First-principles data

formula  symmetry  case  functional  remark  result  experiment
rhombohedral ZnInAsTe(01-18) surface  R3m  -  DFT-r2SCAN  -  surface energy 0.45 J/m2  -
tetragonal ordered BeTe₀.₆Se₀.₄(1 1 8) surface  I-4m2  -  r2SCAN+rVV10  -  surface energy 0.69 J/m2  -
triclinic Mg₇OsBe₈Si₁₆P₃₂  P1  -  r2SCANh  -  density 2.62 g/cm³; energy above competing phases 98 meV/atom  -
tetragonal Fe₃AlSi₂  P4/mmm  -  DFT-r2SCAN  -  bulk modulus 247 GPa  -
rhombohedral Ba₂PbSb₂O₈  R-3m  -  DFT-r2SCAN  -  bulk modulus 77 GPa  -
rhombohedral Bi₂SbTe  R-3m  -  r2SCAN+rVV10  -  density 8.57 g/cm³; energy above competing phases 84 meV/atom; cohesive energy 2.64 eV/atom; states at Fermi level 0.73 per eV per atom  -
tetragonal PrCu₂Ge₂  I4/mmm  -  DFT-r2SCAN  -  density 7.77 g/cm³; energy above competing phases -74 meV/atom; states at Fermi level 0.25 per eV per atom  -
orthorhombic CdTi₂O₅(1 1 1) surface  Cmcm  -  DFT-r2SCAN  -  surface energy 0.91 J/m2  -
monoclinic germanium monoarsenide  C2/m  -  DD-r2SCANH with spin-orbit coupling  -  excess of the least direct gap over the band gap by DD-r2SCANH 0.02 eV  -
cubic ScTaOs₂  Fm-3m  -  DFT-r2SCAN  -  energy of formation -0.61 eV/atom  -
orthorhombic Ca₃Ni₂Ge₇  Cmmm  -  DFT-r2SCAN  -  bulk modulus 77 GPa  -
orthorhombic Ti₂VIn  Cmcm  -  DFT-r2SCAN  -  shear modulus 58 GPa; Young's modulus 146 GPa  -
monoclinic Sc₄Te₂Se₃  C2/m  -  DFT-r2SCAN  -  energy of formation -1.72 eV/atom  -
tetragonal Hf₂Ti₃Si₄  P4₁2₁2  -  DFT-r2SCAN  -  density 7.12 g/cm³; energy above competing phases -73 meV/atom; cohesive energy 5.96 eV/atom; states at Fermi level 0.56 per eV per atom  -
orthorhombic Ti₄BN₂  Cmcm  dilute solid solution of nickel  DFT-r2SCAN  -  heat of solution of Ni -0.15 eV; heat of solution of Ni at saturation 0.44 eV; change of volume by one atom of Ni 6.0 Å³  -
Cd2SnAs4  Pnma  (001) surface  RPBE  on (001), C next to Cd, O to As  barrier to splitting gaseous CO2 in RPBE 2.218 eV; transition-state energy for splitting CO2 in RPBE 2.22 eV  -
monoclinic ScHf₅N₆  C2/m  -  DFT-r2SCAN  -  elongation of the equilibrium shape 1; flatness of the equilibrium shape 1.003; mean surface energy of the equilibrium shape 1.67 J/m²; formation energy of a 5 nm particle -1.790 eV per atom; sphericity of the equilibrium shape 0.81  -
Ba4NiRe2O12  R3m  neutral O vacancy, O-rich  DFT-r2SCAN  -  defect formation energy 3.72 eV  -
trigonal BaGeTeO₆(11-22) surface  P312  -  DFT-r2SCAN  -  surface energy 0.86 J/m2  -
orthorhombic BaCaTi₂O₆  Amm2  -  r2SCAN+rVV10  -  net moment 0.00 μB/atom  -
TiIrSi  Pnma  dilute Sr solute  DFT-r2SCAN  -  heat of solution of Sr on Ti's site 1.71 eV; heat of solution of Sr on Ti's site at saturation 2.72 eV; change of volume by one atom of Sr on Ti's site 13.5 Å³  -
K4SiO4  P21/c  -  r2SCAN+rVV10  -  volume 17.1 Å³/atom  volume 17.59 Å³/atom (diffraction)
cubic Mg₇PdSc₁₆O₃₂(1 0 0) surface  P-43m  -  DFT-r2SCAN  may be polar  surface energy 1.47 J/m2  -
monoclinic yttrium(III) oxide  -  -  DFT-HSE06  -  calculated band gap 5.60 eV  Y2O3 (Ia-3): band gap 5.6 eV (approximate)
trigonal YSc₂N₃  P-3m1  -  DFT-HSE06  -  calculated least direct gap 1.77 eV  -
rhombohedral YZr₄Ru₅(0001) surface  R-3m  -  DFT-r2SCAN  -  surface energy 2.05 J/m2  -
tetragonal La2CoO4  I4/mmm  -  r2SCAN+U, for its lowest face  -  surface energy 0.86 J/m²  -
hexagonal CsTlO₂  P6₃/mmc  -  r2SCAN, without spin-orbit coupling, over all directions  -  mean electron mass 0.35 m_e  -
cubic Mg₂Zn₁₁  Pm-3  -  DFT-r2SCAN  -  bulk modulus 83 GPa  -
tetragonal Sr₆Cu₃N₅  P4₂mc  F in an interstitial position (Fᵢ)  DFT-r2SCAN  may include the filling of a band  binding energy of one added F atom 4.96 eV  -
monoclinic KV₄O₉  Pc  -  r2SCAN+U  -  volume 14.2 Å³/atom  -
orthorhombic Ti₂NbAl(0 0 1) surface  Cmcm  -  DFT-r2SCAN  -  surface energy 2.23 J/m2  -